PBE0 run on ordered AlP0.25As0.75 (Pmm2, orthorhombic), point defect Pb_Al (next to 4 As), doped with 6.25% lead (remark: doubtful: the k-mesh, or the interpolation on it, may be too coarse) finished: calculated width of the largest electronic gap close to E_F = 1.400 eV, calculated E_LUMO − E_HOMO = 0.000 eV, total spin moment per cell = 0.251 μ_B, max. atomic spin moment m_s = 0.028 μ_B
PBEsol run on ordered Zr0.5Ti0.5N (P-6m2, hexagonal) finished: formation enthalpy = -1.83 eV per atom
PBEsol run on ZrGa2-type TiAl2 finished: cell length a = 3.902 Å, lattice parameter b = 12.05 Å, lattice constant c = 3.971 Å, ρ = 3.621 g cm⁻³, mean nearest-neighbour (NN) spacing = 2.711 Å, minimum distance between any two atoms = 2.697 Å [experiment: a = 3.959, b = 12.094 Å (diffraction, on the paper's own axes); TiAl2 (I41/amd): density = 3.512 g/cm³ (X-ray density)]
PET-OMat-S (machine-learned potential) run on L21 TiCo2Sn finished: cell volume per atom = 14.1 Å^3/atom [experiment: volume = 13.96 Å³/atom (diffraction)]